First-principles data

## Mg1 Na2 Se2 (Ibam), [001] axis strained uniaxially by -2.4%
LAK results
computed band gap: 3.19 eV

## TaWMo3Cu (R3m)
DFT (PBEsol) results
DOS within ~0.2 eV of EF: 0.707 states/eV per atom

## theta-tantalum nitride, (0001)-plane biaxial strain: -3%
DFT (PBEsol) results
mean atomic volume: 10.1 Å3/atom
lab value: unstrained TaN (P-6m2): volume = 10.78 Å³/atom (diffraction)

## ordered PtSe0.25S1.75, isolated sheet, +1% in-plane biaxial strain
DFT (PBE) results
remark: doubtful
electron affinity χ: 4.75 eV

## Fe1 Ni1 (R-3m)
DFT (PBEsol) results
mean atomic volume: 10.3 Å3/atom
lab value: Fe1 Ni1 (P4/mmm): volume = 11.49 Å³/atom (diffraction)

## Al2 N1 P1 (R3m)
PET-MAD-S 1.6 (machine-learned potential) results
formation energy per atom: -0.81 eV atom⁻¹

## As2 B4 N1 P1 (Pmm2)
GFN1-xTB (tight binding) results
remark: without LO-TO splitting
highest optical phonon frequency at Γ: 1114 cm-1

## MnSe (R-3m), at 2 GPa
hybrid DFT (HSE06) results
magnetization M: 0.00 μB per atom